{"compound": "K2BaS2", "space_group": "I4/mmm, #139", "method": "r2SCAN0", "cell volume per atom [Å³/atom]": 29.7}
{"compound": "CaZn5Te6", "space_group": "P-31m, #162", "method": "PBEsol", "cell volume per atom [Å³/atom]": 24.3}
{"compound": "In2GaAlSb4", "space_group": "I-4, #82", "method": "LDA", "cell volume per atom [Å³/atom]": 30.7}
{"compound": "Pd5Al", "space_group": "P4/mmm", "method": "PET-OMAD-S (machine-learned potential)", "cell volume per atom [Å³/atom]": 14.3}
{"compound": "TaNb2MoCo2", "space_group": "Fmm2, #42", "method": "PBEsol", "cell volume per atom [Å³/atom]": 14.7}
{"compound": "Tl2H2I3Br", "space_group": "Fmm2, #42", "system": "(001)-plane biaxial strain: +0.5%", "method": "LDA", "cell volume per atom [Å³/atom]": 28.7}
{"compound": "InGa4P3As2", "space_group": "R3m, #160", "system": "pressure: 1.5 GPa", "method": "optB86b-vdW", "cell volume per atom [Å³/atom]": 22.2}
{"compound": "YTiN2", "space_group": "R-3m, #166", "method": "HSE06", "cell volume per atom [Å³/atom]": 11.5}
{"compound": "Cs2Na2TiTe4", "space_group": "C222, #21", "method": "PBEsol", "cell volume per atom [Å³/atom]": 41.2}
{"compound": "Fe3Cu3Sb2As", "space_group": "P-6, #174", "method": "r2SCAN", "remark": "not the ground state", "cell volume per atom [Å³/atom]": 16.3}
{"compound": "PtAl4Si", "space_group": "R-3m", "method": "PET-OMat-S (machine-learned potential)", "cell volume per atom [Å³/atom]": 17.8}
{"compound": "SrZnB2O5", "space_group": "C2, #5", "method": "PBEsol", "cell volume per atom [Å³/atom]": 11.7}
{"compound": "Hf2VAu", "space_group": "P4/mmm, #123", "method": "r2SCAN", "cell volume per atom [Å³/atom]": 18.4}
{"compound": "Ti2VMoN2", "space_group": "Imm2, #44", "system": "ε_[001] = -1%, uniaxial", "method": "r2SCAN", "cell volume per atom [Å³/atom]": 11.8}
{"compound": "Al4P2AsSb", "space_group": "I-4, #82", "method": "PBEsol", "cell volume per atom [Å³/atom]": 23.0}
{"compound": "TaRhPtMn", "space_group": "I-4m2, #119", "method": "MACE-MPA-0 (machine-learned potential)", "cell volume per atom [Å³/atom]": 15.3}
{"compound": "Mg2C3", "space_group": "C2/m, #12", "system": "ε_[001] = +3.6%, uniaxial", "method": "HSE06", "cell volume per atom [Å³/atom]": 10.9}
{"compound": "In5PAsSb3", "space_group": "Imm2", "system": "at 1 GPa", "method": "PET-OMAD-S (machine-learned potential)", "cell volume per atom [Å³/atom]": 30.7}
{"compound": "Sc2O2S", "space_group": "P-3m1, #164", "system": "(0001)-plane biaxial strain: +1.5%", "method": "MACE-MPA-0+D3(BJ) (machine-learned potential)", "cell volume per atom [Å³/atom]": 13.7, "experimental value": "unstrained Sc2O2S (P63/mmc): volume 13.43 Å³/atom (diffraction)"}
{"compound": "TiGaSi", "space_group": "Cmcm, #63", "system": "pressure: 12 GPa", "method": "SCAN+rVV10", "cell volume per atom [Å³/atom]": 13.7}
{"compound": "Ta2Ru3IrAl2", "space_group": "P4mm", "method": "MACE-MPA-0 (machine-learned potential)", "cell volume per atom [Å³/atom]": 14.9}
{"compound": "NbTiFe", "space_group": "Imma, #74", "method": "r2SCAN", "remark": "doubtful", "cell volume per atom [Å³/atom]": 15.3}
{"compound": "Al3AsSb2", "space_group": "P-3m1, #164", "method": "PBEsol", "cell volume per atom [Å³/atom]": 21.4}
{"compound": "MoPt4", "space_group": "I4/m", "system": "+0.5% biaxial strain in the (001) plane", "method": "HSE06", "cell volume per atom [Å³/atom]": 15.1}